DFT results

Compound; Space group; Method; Result; expt.
NbFeO₄; C2/m; r²SCAN+U; average volume per atom 12.8 A^3/atom; volume = 12.11 Å³/atom (diffraction)
YRh4B4; P42/nmc; r2SCAN; E_f -0.64 eV atom⁻¹; -
Na₆Cu₉P₈O₃₂; P1̄; r²SCAN+U; "ρ 3.90 g/cc; energy above the lowest-energy combination of other phases -6 meV per atom"; -
Ti₂GeSi; P2₁/m; r2SCAN; "ρ 5.32 g/cc; energy above the lowest-energy combination of other phases 15 meV per atom; cohesion energy 5.19 eV atom⁻¹; density of states at the Fermi energy 0.24 per eV per atom"; -
C14 Be₂W; -; the RPA on the bulk modulus (on r²SCAN's orbitals); B_RPA 227 GPa; -
phenacite-type Ge₃N₄; -; r2SCAN; total magnetic moment per atom 0.00 Bohr magnetons per atom; -
InZnAgTe₃; C222; r2SCAN; total magnetic moment per atom 0.00 Bohr magnetons per atom; -
CdNa₄P₂; R3̄m; HSE06; theoretical bandgap energy 1.43 eV; -